First-principles data

Si2CO2 (space group I-4m2), sheet, 3 layers by PBE+D3(BJ) → calculated lowest direct bandgap 2.731 eV
TiW2 (space group Fmmm), (0 0 1) facet, 6.7 Å thin film by LDA → electronic density of states near the Fermi level (within about 0.2 eV) 1.024 states/eV per atom
GeMgO2 (space group Pnma), (0 0 1) facet, 15.1 Å thin film by SCAN → E_vac − E_VBM 5.46 eV
IrO2 (space group P42/mnm), Hf substituting for Ir, 1 in 8 by r2SCAN+rVV10 → electronic density of states near the Fermi level (within about 0.4 eV) 0.446 states/eV per atom
NiAs-type CrTe (space group P63/mmc), (10-10) facet, 3.6 Å thin film by CHGNet 0.3.0 (machine-learned potential) → surface energy σ 0.36 J m⁻²
Al2AsP (space group P-4m2) by LDA → calculated energy gap 1.12 eV
GeNiSi (space group F-43m), (1 1 0) facet, 3.9 Å thin film by PBEsol → surface energy σ 1.20 J m⁻²
Sn3PtSe4S4 (space group C2/m) by PBEsol → crystallographic density D_x 5.693 g/cc, average nearest-neighbor distance 2.509 Å, a-axis length 12.62 Å, b-axis lattice constant 7.642 Å, unit-cell edge length c 7.302 Å, angle β between the conventional lattice vectors a and c 124.4 °
LaYO3 (space group P1), neutral O vacancy (site 7 of 9), 30-atom cell, from the pure elements by PBEsol (remark: doubtful: it includes the strain energy of another functional's geometry) → defect formation energy 6.77 eV
HfNZr (space group Pmn21), neutral vacant hafnium site, 24-atom supercell, referenced to the pure elements by r2SCAN+SOC (remark: doubtful: it includes the strain energy of another functional's geometry) → defect formation energy 4.00 eV
wurtzite TeZn (space group P63mc) by HSE06 → calculated lowest direct bandgap 2.049 eV; vs experiment: TeZn (P63mc): band gap = 2.3 eV (nanostructure, micro-photoluminescence of single nanowires at room temperature)
CdMgSe2 (space group P3m1) by PBE → a-axis length 4.321 Å, unit-cell edge length c 7.013 Å, crystallographic density D_x 4.315 g/cc, average nearest-neighbor distance 2.622 Å, mean Se–neighbor distance (4 nearest neighbors) 2.642 Å